Calculations on Pt4AuCu (P4/mmm, no. 123) with HSE12s yield a calculated VBM–CBM gap of 0.0 eV. Calculations on ZrV2CuN (P4/mmm, no. 123) (at the lattice parameters of ZrTi2CuN) with PET-OMAD-S (machine-learned potential) (remark: without LO-TO splitting) yield a highest-frequency Γ mode without LO–TO splitting of 642 cm^-1. With PET-OMAD-S (machine-learned potential), we obtain for BaLaIr2Ge2 (P4mm) a bulk elastic modulus of 63 GPa. With TM, we obtain for Fe2Ni2Al (R-3m) an average volume per atom of 11 Å³ per atom. Calculations on LaZrSbO6 (P312, no. 149) with HSE06+BSE (remark: doubtful) yield an Eb^exc of the direct-exciton ground state of 0.609 eV and a refractive index at 589 nm including excitonic effects of 1.994. Calculations on In2Ga3Sb5 (R3m, no. 160) with GGA-PBEsol yield a min. optical phonon freq. at Γ (imag. as negative) of 26.90 cm^-1, an average κL at 300 K of 8.851 W m⁻¹ K⁻¹, a phonon thermal conductivity κph in the plane normal to c at 300 K of 9.734 W m⁻¹ K⁻¹ and a κl,avg (300 K, no isotope scattering) of 8.940 W m⁻¹ K⁻¹. With r²SCAN, we obtain for CaVZnF6 (P312, no. 149) (biaxial ε∥ = +3.6%, (0001) plane) a min. optical phonon freq. at Γ (imag. as negative) of 106.1 cm^-1. Calculations on MgCd3S2Se2 (R3m, no. 160) with r²SCAN yield a calculated density of 5.769 g/cm³, a mean nearest-neighbour (NN) spacing of 2.737 Å, an a-axis lattice constant of 3.900 Å, a c lattice constant of 38.26 Å and a mean distance d_avg of the 6 nearest atoms from the Cd site of 2.778 Å. With r²SCAN+D3(BJ)-ATM, we obtain for gallium niobate (GaNbO4) (Pnc2, no. 30) a calculated smallest direct gap of 3.713 eV. With HISS, we obtain for GeSbAs2 (Cm, no. 8) a DOS near EF (about ±0.2 eV) of 0.307 states/eV per atom and a ⟨vF⟩ of 9.902 10⁵ m/s. With HSE, we obtain for Ba4SeTe3 (Cmmm, no. 65) a calculated smallest direct gap of 2.355 eV. With GGA-PBEsol, we obtain for CoCuSn8 (C222, no. 21) an average volume per atom of 22 Å³ per atom. With DFT-LDA, we obtain for LaSi2TaO8 (I-4) (remark: doubtful: it includes the strain energy of another functional's geometry) a ΔEf of -3.3 eV atom⁻¹. With GGA-PBEsol, we obtain for TiMo2Si2C5 (R3m) (-1% biaxial strain in the (0001) plane) a DOS near EF (about ±0.2 eV) of 0.433 states/eV per atom, an elastic strain energy of 2.846 meV atom⁻¹ and an avg. in-plane stress (+ = tension) of -3.786 GPa. Calculations on lanthanum phosphate (LaPO4) (I41/a, no. 88) with SevenNet-l3i5 (machine-learned potential) yield a ΔEf of -3.0 eV atom⁻¹. In experiments on LaPO4 (P21/c), the formation enthalpy is -1994 kJ/mol, or -3.445 eV/atom (powder, 298 K, oxide melt solution calorimetry). Calculations on BaSrAg2Ga2 (P-3m1) with HSE yield a calculated VBM–CBM gap of 0.0 eV. With PET-OMat-S (machine-learned potential), we obtain for ZrTiTa4Mo6 (C2/m, no. 12) a bulk elastic modulus of 196 GPa. With r²SCAN, we obtain for Sc2LiGa3 (P3m1, no. 156) (remark: without LO-TO splitting) a highest-frequency Γ mode without LO–TO splitting of 490 cm^-1. Calculations on Ba2Cu3S5 (Cmmm, no. 65) (biaxial ε∥ = +1%, (001) plane) with r²SCAN yield an average volume per atom of 24 Å³ per atom. With r²SCAN, we obtain for Ga4NP2Sb (P3m1, no. 156) a DOS near EF (about ±0.2 eV) of 0.093 states/eV per atom. With GGA-PBEsol, we obtain for SiGe3C6 (Cm, no. 8) a ΔEf of 0.9 eV atom⁻¹. With r²SCAN, we obtain for Mg3SSe2 (Immm, no. 71) (biaxial ε∥ = -1%, (001) plane) an elastic strain energy of 1.996 meV atom⁻¹ and an avg. in-plane stress (+ = tension) of -1.622 GPa. With HSE, we obtain for lithium carbonate (Li2CO3) (P63/mcm, no. 193) a calculated VBM–CBM gap of 5.8 eV. Experimentally, Li2CO3 (C2/c) has an optical gap of 7.5 eV (roughly, between 7.1 and 7.6 eV by the onset's assumed shape, at 295 K, by reflection electron energy loss spectroscopy). With r²SCAN, we obtain for BeZnTe2 (Pmc21, no. 26) an a-axis lattice constant of 4.139 Å, a unit-cell edge length b of 7.201 Å, a c lattice constant of 6.843 Å, a calculated density of 5.367 g/cm³, a mean nearest-neighbour (NN) spacing of 2.501 Å and a mean Te–neighbor distance (4 nearest neighbors) of 2.551 Å. Calculations on Cd3HgS2Te2 (P3m1) (+2% uniaxial strain along [0001]) with HSEsol yield an average volume per atom of 29 Å³ per atom. Calculations on Ta2MoVS8 (Pmm2, no. 25) with HSE06+D3(BJ) yield a magnetic moment of 0.2 μB/atom. With GGA-PBEsol, we obtain for Sr5MgS6 (C2/m, no. 12) a min. optical phonon freq. at Γ (imag. as negative) of 96.41 cm^-1. With GGA-PBEsol, we obtain for Ba2MgRh (R3m, no. 160) a ΔEf of -0.2 eV atom⁻¹. Calculations on Zr4InN2S (P-6m2, no. 187) (at the lattice parameters of Zr4InC2S) with HSE yield a calculated VBM–CBM gap of 0.0 eV. With HSE, we obtain for In2AlNAs2 (I-4m2, no. 119) a min. optical phonon freq. at Γ (imag. as negative) of 70.72 cm^-1. Calculations on PtAlSi (F-43m) with vdW-DF-cx yield a ΔEf of -0.7 eV atom⁻¹. With HSE, we obtain for SrCaZnTeO6 (Cm, no. 8) a bulk elastic modulus of 139 GPa.